Computed values

Sr2PaN3 (10-1) surface (C2/m, no. 12) | r2SCAN | specific surface energy 0.73 J/m2
Ti3Si3TeSe2 (Cmm2) | r²SCAN+rVV10 | magnetic moment 0.00 μB/atom
NaSrCaSiO4F (Ima2, no. 46) | r2SCAN | calculated band gap E_g 5.67 eV
Sr9Fe5WO21 (Cm) | r²SCAN+U (remark: the crystal is unstable) | O2 release energy 1.54 eV per molecule
TiNi3Al2 (P-3m1), (01-12) surface | the study of adsorption in HSE06+D4 (starting from r²SCAN's structures) | HSE06-D4 E_ad of H -1.11 eV | HSE06-D4 E_ad of N -2.11 eV | E_ads(H) − E_ads(N) (HSE06+D4) 1.01 eV
rhombohedral Bi2Se3 (R-3m) | HSE06 | calculated E_g^dir 0.65 eV; vs experimental value: band gap = 0.27 eV (tetradymite, 298 K)
MoSi2N4 (P63/mmc, no. 194) | HSE06 | calculated band gap E_g 2.24 eV; vs experimental value: MoSi2N4 (P-6m2): band gap = 1.94 eV (film, 2D layer grown by CVD)
Sc4Ta2C5 (P1) | r2SCAN (remark: the magnetic order is undecided) | magnetic moment 0.05 μB/atom
BiInO3 (Pnma) | HSE06 | ΔE_f -1.31 eV/atom
BaBiO3 (R3) | r2SCAN | mean atomic volume 18.2 A^3/atom; vs experimental value: BaBiO3 (C2/m): volume = 16.51 Å³/atom (diffraction)
BaAg5 (P6/mmm, no. 191) | r2SCAN | ΔE_f -0.16 eV/atom
LaMnBi2 (P4/nmm, no. 129) | r2SCAN | mean atomic volume 28.8 A^3/atom
Y2Mo3O12 (C2/c), ion: Cu, by: interstitial, directions: 1 | r²SCAN (on a learned potential's structures, which DFT didn't relax again where its forces were small, with any size correction from that potential's own relaxations) | interstitial Cu migration barrier along the lowest-energy path 2.57 eV
RbNaSr3Ir8Si8 (I4mm, no. 107) | r²SCAN+rVV10 | mean atomic volume 19.2 A^3/atom
gadolinium aluminate perovskite (Pnma, no. 62) | r2SCAN | theoretical density 7.44 g cm⁻³ | energy relative to competing phases -19 meV per atom | cohesive energy 6.81 eV/atom; vs experimental value: density = 7.44 g/cm³ (perovskite, from unit-cell volume)
TiSn2O4 (Pbam) | r²SCAN+rVV10 | mean atomic volume 15.1 A^3/atom
HgCdTe2 (I-42d), neutral Hg vacancy | r²SCAN+rVV10 | vacancy-induced change in total magnetic moment 0.00 Bohr magnetons
MgMnO2 (I41/amd, no. 141), ion: H, by: interstitial, directions: 1 | r²SCAN+U (on a learned potential's structures, which DFT didn't relax again where its forces were small, with any size correction from that potential's own relaxations) | interstitial H migration barrier along the lowest-energy path 0.28 eV
DyYGaAlO6 (1-12) surface (P-1, no. 2) | r2SCAN (remark: 4f levels left out) | ionization energy 6.61 eV
Ba2SrSiO5 (I4/mcm, no. 140) | HSE06 | calculated E_g^dir 4.94 eV | theoretical density 5.40 g cm⁻³ | energy relative to competing phases 85 meV per atom
Na2Mo3Te4 (P-1, no. 2) | r²SCAN+rVV10 | theoretical density 6.25 g cm⁻³ | energy relative to competing phases 57 meV per atom | cohesive energy 3.89 eV/atom
NaMgSb (F-43m, no. 216) | r²SCAN+rVV10 | magnetic moment 0.00 μB/atom
RbHf6N7 (P3m1, no. 156) | r2SCAN | bulk modulus B_0 197 GPa
inverse spinel nickel gallate (Imma, no. 74) | r²SCAN+U | calculated band gap E_g 2.05 eV; vs experimental value: NiGa2O4 (alloy, Fd-3m): band gap = 3.8 eV (film, spectroscopic ellipsometry)
CaSc7In8HTe16 (P1), no spin | r²SCAN+rVV10 | ΔE_f -0.94 eV/atom
Sn4TeBr6 (R3) | r²SCAN+rVV10 | magnetic moment 0.00 μB/atom
Fe2VO4(AsO4) (Pmmn, no. 59) | r²SCAN+U | mean atomic volume 11.8 A^3/atom
MgMo6S8 (P1, no. 1) | r2SCAN | ΔE_f -0.91 eV/atom
Cs3Li2MgPSeS (P4/nmm, no. 129) | rev-vdW-DF2 | theoretical density 3.90 g cm⁻³ | energy relative to competing phases 6 meV per atom
NiAl2O4 (P4122), neutral O vacancy, O-rich | r²SCAN+U | defect formation enthalpy ΔH_f 6.34 eV
KNiO (010) surface (Fmmm, no. 69) | RPBE (remark: on (010), C next to Ni and O, O to K and Ni) | E_ads(dissociated CO2, adjacent fragments, RPBE) 0.86 eV
Co4Pt3 (Cmmm, no. 65) | r2SCAN | maximum local magnetic moment 2.18 Bohr magnetons | μ_0M_s 1.16 T | spin polarization ratio at the Fermi energy (absolute value) 62 % | energy change from FM to the most stable non-FM ordering 7 meV per magnetic atom